Computed values

[r2SCAN+U] NiB2O4 (space group I-42d): total magnetic moment per atom = 0.2 μB per atom
[r2SCAN + SOC] orthorhombic Ag2HgSCl2 (space group Cmc21): spin splitting of the valence band = 5 meV, spin-splitting energy ΔE (CB) = 0.00 meV
[r2SCAN+rVV10] cubic Fr2PbCl6 (space group Fm-3m): average volume per atom = 32 A^3/atom
[DFT-r2SCAN] triclinic Co3Al2Si3 (space group P-1): Co–Si nearest-neighbor distance = 2.23 angstrom, Co–Al nearest-neighbor distance = 2.38 angstrom
[DFT-HSE06] rhombohedral AgAlSe2 (silver aluminium selenide) (space group R-3m): calculated bandgap energy = 1.8 eV [experiment: AgAlSe2 (I-42d): band gap = 2.55 eV]
[DFT-r2SCAN] tetragonal ScHf2Pd2 (space group P4/mbm): interband imaginary permittivity ε″ at 0.5 eV = 68, interband imaginary permittivity ε″ at 0.75 eV = 46, interband imaginary permittivity ε″ at 1 eV = 48, interband imaginary permittivity ε″ at 1.25 eV = 49, interband imaginary permittivity ε″ at 1.5 eV = 26, interband imaginary permittivity ε″ at 2 eV = 20
[DFT-r2SCAN] rhombohedral Na4Pd3O8 (space group R-3m): electron density-of-states effective mass = 4.8 mₑ, conduction-band effective DOS at 300 K = 2.6e+20 cm^-3, energy separation between the two lowest conduction bands = 0.05 eV, hole effective mass m_p* = 5.1 mₑ, m*_DOS,h = 10 mₑ, VB effective density of states at 300 K = 8e+20 cm^-3
[r2SCAN+rVV10] NH4CaBr3 (space group P21): N–H nearest-neighbor distance = 1.02 angstrom, H–Br nearest-neighbor distance = 2.42 angstrom, Ca–Br nearest-neighbor distance = 2.85 angstrom